Calculated properties

1. hexagonal NbPBr in P-6m2, (0001)-plane biaxial strain: -1%: DFT (LDA) average DOS within approximately ±0.4 eV of the Fermi level 0.663 states/eV per atom
2. monoclinic Mg2Cd3Co3O8 in Pm: DFT (LDA) (remark: not the ground state) average DOS within approximately ±0.4 eV of the Fermi level 0.558 states/eV per atom, spin polarization near E_F -75.61 %, maximum local spin moment 2.467 μ_B
3. trigonal ZrSi5C3Ge3 in P3m1: DFT-PBE average DOS within approximately ±0.4 eV of the Fermi level 0.241 states/eV per atom
4. trigonal Ta2Nb3VN6 in P3m1, ordering with P3m1 symmetry, 0% of pairs unlike: r2SCAN+rVV10 average DOS within approximately ±0.4 eV of the Fermi level 0.112 states/eV per atom
5. trigonal TaWAl2N4 in P3m1: revPBE average DOS within approximately ±0.4 eV of the Fermi level 0.525 states/eV per atom
6. rhombohedral Pt2Ni5 in R-3m, nonmagnetic calculation: DFT-PBEsol (remark: doubtful) average DOS within approximately ±0.4 eV of the Fermi level 1.976 states/eV per atom
7. infinite-layer SrFeO2 in P4/mmm, spins alternating (001) planes: optB88-vdW average DOS within approximately ±0.4 eV of the Fermi level 0.517 states/eV per atom, maximum local spin moment 2.946 μ_B, ΔE relative to the FM-initialized calculation 107.1 meV per Fe atom [lab value: SrFeO2 (P4/mmm): ordered moment = 3.6 μB (for Fe, 10 K, neutron powder diffraction)]
8. orthorhombic ordered Cu2Sb0.25As0.75 in Amm2, (010)-plane biaxial strain: -1%: DFT-PBEsol average DOS within approximately ±0.4 eV of the Fermi level 0.308 states/eV per atom
9. Ni3O4 in Fd-3m, at 8 GPa: DFT-PBE average DOS within approximately ±0.4 eV of the Fermi level 0.456 states/eV per atom, maximum local spin moment 1.142 μ_B
10. orthorhombic ordered W0.5Mo0.5VO4 in Cmmm: DFT (LDA) (remark: doubtful) average DOS within approximately ±0.4 eV of the Fermi level 0.554 states/eV per atom
11. TaNbO4 in P-421m, +2.25% shear strain between [001] and [100]: DFT-PBEsol average DOS within approximately ±0.4 eV of the Fermi level 0.457 states/eV per atom
12. cubic GaSb in Pa-3, under 2 GPa pressure: DFT (LDA) average DOS within approximately ±0.4 eV of the Fermi level 0.191 states/eV per atom, enthalpy difference with respect to the R-3m structure -243.2 meV atom⁻¹
13. Ag2CuAl in C2/c: DFT (LDA) average DOS within approximately ±0.4 eV of the Fermi level 0.272 states/eV per atom
14. LuRe4Al8 in I4/mmm, at 4 GPa: DFT (LDA) average DOS within approximately ±0.4 eV of the Fermi level 0.367 states/eV per atom
15. La4Ni3O10 in I4/mmm, -0.8% biaxial strain in the (001) plane: DFT-PBEsol average DOS within approximately ±0.4 eV of the Fermi level 0.232 states/eV per atom, E_strain 1.476 meV atom⁻¹, half-trace of the in-plane stress tensor (compression negative) -2.681 GPa
16. trigonal ordered ReSe1.5Te0.5 in P-3m1: optB86b-vdW average DOS within approximately ±0.4 eV of the Fermi level 0.832 states/eV per atom
17. hexagonal W3ReSe8 in P-6m2, under 6 GPa pressure: DFT (r2SCAN) (remark: doubtful: the average over energy may be far from the value at the Fermi level itself, and can even change the other way) average DOS within approximately ±0.4 eV of the Fermi level 0.226 states/eV per atom
18. ZrWMo4N6 in P3m1, +3% uniaxial strain along [1-100], other dimensions held: DFT (r2SCAN) average DOS within approximately ±0.4 eV of the Fermi level 0.427 states/eV per atom, E_strain 14.86 meV atom⁻¹, uniaxial stress σ (positive in tension) 15.32 GPa
19. tetragonal LaPbAlNbO6 in I-4m2: DFT-PBE (remark: doubtful) average DOS within approximately ±0.4 eV of the Fermi level 0.399 states/eV per atom
20. orthorhombic HfTi2WO8 in Imm2: WC average DOS within approximately ±0.4 eV of the Fermi level 0.449 states/eV per atom, spin polarization near E_F 38.35 %, maximum local spin moment 0.927 μ_B
21. tetragonal Mn2BiCl in P4mm: rev-vdW-DF2 (remark: doubtful) average DOS within approximately ±0.4 eV of the Fermi level 0.694 states/eV per atom
22. tetragonal SbCrO3 in P4mm: DFT (LDA) average DOS within approximately ±0.4 eV of the Fermi level 0.142 states/eV per atom, maximum local spin moment 2.727 μ_B
23. TaWC2 in C2/m, +4.5% shear strain between [001] and [010]: DFT (r2SCAN) average DOS within approximately ±0.4 eV of the Fermi level 0.370 states/eV per atom, E_strain 8.466 meV atom⁻¹, shearing stress 6.314 GPa
24. CuCo2S4 in Fd-3m, at 1.5 GPa: SCAN average DOS within approximately ±0.4 eV of the Fermi level 0.404 states/eV per atom